Crystal, Symmetry, measured, Functional, Remark, Volume [Å³ per atom]
InF3, R-3c, volume = 15.19 Å³/atom (diffraction), MS2, -, 15.1
antifluorite Li2Te, Fm-3m, volume = 22.93 Å³/atom (diffraction), rVV10, -, 23.3
CsCl-type ScIr, -, volume = 16.48 Å³/atom (diffraction), r²SCAN, -, 16.6
rhombohedral Th₃N₄ (thorium(IV) nitride), #166, volume = 16.96 Å³/atom (diffraction), vdW-DF2, -, 18.3
foordite tin niobate, -, volume = 12.87 Å³/atom (diffraction), optB88-vdW, -, 13.2
CaCu5-type lanthanum pentanickel, -, volume = 14.42 Å³/atom (diffraction), r²SCAN, -, 14.0
orthorhombic cesium bismuth selenide CsBi₃Se₅, #62, "volume = 32.86 Å³/atom (293 K, diffraction)", rev-vdW-DF2, -, 32.6
hexagonal WC, P-6m2, "volume = 10.38 Å³/atom (300 K, diffraction)", B3LYP, -, 10.6
columbite-type nickel niobate, -, volume = 11.16 Å³/atom (diffraction), optB88-vdW, -, 11.2
klockmannite copper(II) selenide, -, volume = 19.31 Å³/atom (diffraction), HSE06, -, 20.3
tetragonal zircon BVO, #141, volume = 14.63 Å³/atom (diffraction), revTPSS, -, 14.5
orthorhombic AgIO₃ (silver iodate), #29, volume = 15.94 Å³/atom (diffraction), r²SCAN+D3, -, 15.2
pyrochlore Cd₂Re₂O₇, -, volume = 12.13 Å³/atom (diffraction), RPBE, -, 12.9
CdCl2-type nickel(II) chloride, -, volume = 20.31 Å³/atom (diffraction), PBE+D3, D3 may have made this false, 19.6
xenotime yttrium phosphate, #141, volume = 11.94 Å³/atom (diffraction), r²SCAN, -, 12.0
ThCr2Si2-type BaPd₂As₂, #139, -, vdW-DF2, -, 24.2
triclinic FeGe(OH)₆, #1, -, r²SCANh, -, 7.5
beta-lithium gallate, -, volume = 10.75 Å³/atom (diffraction), vdW-DF3-opt2, -, 10.9
wurtzite CdS, P63mc, volume = 25.12 Å³/atom (diffraction), "PET-OMATPES (a learned potential that was trained on r²SCAN), at its own relaxed structure and not DFT's", -, 25.5
orthorhombic CsGeB₃O₇, #33, "volume = 13.69 Å³/atom (293 K, diffraction)", PBEsol, -, 13.8
cubic Laves phase LuAl₂, -, -, r²SCAN0, -, 19.1
cubic EuB₆ (europium hexaboride), #221, volume = 10.51 Å³/atom (diffraction), revPBE+D3, -, 10.0
tetragonal intermetallic Nb₅Ga₃, #140, volume = 16.78 Å³/atom (diffraction), HSE06+D3, -, 16.0
half-Heusler titanium cobalt antimonide, -, -, revPBE, -, 17.3